Simulation summary

## Li<sub>2</sub>Co<sub>12</sub>As<sub>3</sub>P<sub>4</sub> (P-6)
DFT (PBE) results
magnetization M: 0.18 μ_B/atom

## Sc<sub>3</sub>Ga<sub>3</sub>WO<sub>12</sub> (R3)
PET-OMAD-S (machine-learned potential) results
remark: without LO-TO splitting
highest Γ-point phonon frequency: 852 cm-1

## NbW<sub>3</sub>Mo<sub>2</sub> (Amm2)
rSCAN results
calculated E<sub>g</sub>: 0.00 eV

## MgY<sub>2</sub>Ge<sub>2</sub> (P4/mbm), ε<sub>biax</sub> = +1.5% in the (100) plane
SevenNet-0 (machine-learned potential) results
strain energy per atom: 2.929 meV per atom
average in-plane stress (tensile positive): 1.369 GPa

## Ba<sub>3</sub>ZrSn<sub>2</sub>O<sub>9</sub> (Cmmm), ε<sub>biax</sub> = -2.25% in the (001) plane
DFT (PBE) results
remark: doubtful
hole effective mass (harmonic mean over directions): 1.100 m_e
strain energy per atom: 15.36 meV per atom

## hcp Ag (P6<sub>3</sub>/mmc), ε<sub>biax</sub> = +3% in the (0001) plane
PBE+D3(BJ) results
volume: 17.6 Å3/atom
lab value: unstrained Ag (P63/mmc): volume = 17.81 Å³/atom (diffraction)

## W<sub>2</sub>NiCuAl<sub>4</sub> (P4/mmm)
TPSS results
density of states N(E) averaged over approximately E<sub>F</sub> ± 0.2 eV: 0.823 states/eV per atom

## Mg<sub>2</sub>HgIn<sub>2</sub>Bi (Pm)
MACE-MPA-0 (machine-learned potential) results
bulk modulus B: 34 GPa

## CrNbN<sub>2</sub> (R-3m), under 10 GPa
r2SCAN meta-GGA results
remark: doubtful: it relaxed to a cell whose proportions differ from the given one's by over 8%
density of states N(E) averaged over approximately E<sub>F</sub> ± 0.2 eV: 0.488 states/eV per atom
mean Fermi velocity ⟨v<sub>F</sub>⟩: 4.337 10⁵ m/s
electron spin polarization in an energy window around E<sub>F</sub>: 38.15 %
largest local spin magnetic moment μ<sub>spin</sub>: 2.659 μB

## VP2O7 (P21/c), -0.8% biaxial strain in the (001) plane
DFT (PBEsol) results
cell parameter a: 8.604 Å
cell length b: 5.093 Å
c-axis lattice parameter: 13.13 Å
crystallographic density D<sub>x</sub>: 2.897 g cm⁻³
avg. NN distance r<sub>NN</sub>: 1.562 Å
shortest center-to-vertex distance in the O coordination polyhedron: 1.510 Å

## AlBP2 (P3m1)
DFT (PBEsol) results
calculated E<sub>g</sub>: 0.28 eV

## hieratite (K<sub>2</sub>SiF<sub>6</sub>)
DFT (PBE) results
volume: 15.8 Å3/atom
lab value: volume = 14.99 Å³/atom (diffraction)